Computed values

[DD-r2SCANH] titanium(IV) oxide-II (Pbcn, orthorhombic), (001) biaxial strain, ε = -1%: computed band gap = 4.33 eV; vs experiment: TiO2 (Pbcn): optical gap = 3.18 eV (nanostructure, roughly, taken as an indirect gap, at an unstated temperature, by EELS and diffuse reflectance, on a nanocrystalline powder)
[WC] MgCuAl (Imma, orthorhombic): density of states within about 0.2 eV of the Fermi level = 0.247 states/eV per atom
[r2SCAN] InSnSb (P3m1, trigonal), uniaxial strain ∥ [0001]: +0.75%: lowest optical phonon at the zone centre (negative if imaginary) = 74.27 cm⁻¹
[r2SCAN] trigonal barium silicide (P3̄m1, trigonal), (101̄0) biaxial strain, ε = +1.5%: volume = 26.1 Å³/atom; vs experiment: unstrained BaSi2 (P-3m1): volume = 25.20 Å³/atom (diffraction)
[SCAN] TiWRuC (P6̄m2, hexagonal): volume = 12.5 Å³/atom
[PBEsol] MoWNi₈ (P4/m, tetragonal): bulk modulus = 258 GPa
[r2SCAN+D3(BJ)] Ca2Ta2O7 (C2/m): static permittivity = 9.2; vs experiment: Ca2Ta2O7 (monoclinic weberite polytype): static permittivity = 22.6 (ceramic, microwave frequency, corrected for porosity)
[LDA] GeSe2 (C222): density of states within about 0.2 eV of the Fermi level = 0.202 states/eV per atom, mean Fermi velocity = 2.401 10⁵ m/s
[AM05] B1 titanium(IV) carbide, uniaxial strain ∥ [001]: +1.5%: density of states within about 0.2 eV of the Fermi level = 0.151 states/eV per atom, mean Fermi velocity = 5.578 10⁵ m/s, Drude plasma energy (mean over directions) = 3.595 eV, Drude plasma energy (in the basal plane) = 3.595 eV, Drude plasma energy (along c) = 3.594 eV, resistivity times mean free path, ρλ (mean over directions) = 23.23 10⁻¹⁶ Ω m²
[MACE-MPA-0 (machine-learned potential)] TaRuN₂ (Pmma, orthorhombic) (remark: without LO-TO splitting): top optical phonon = 430 cm-1
[Hartree-Fock] In₂Ga₂PAs₃ (R3m, rhombohedral), (101̄0) biaxial strain, ε = +2% (remark: doubtful): computed smallest direct gap = 5.577 eV
[PBEsol] Co6ZnGaSn4 (P6/mmm): computed band gap = 0.00 eV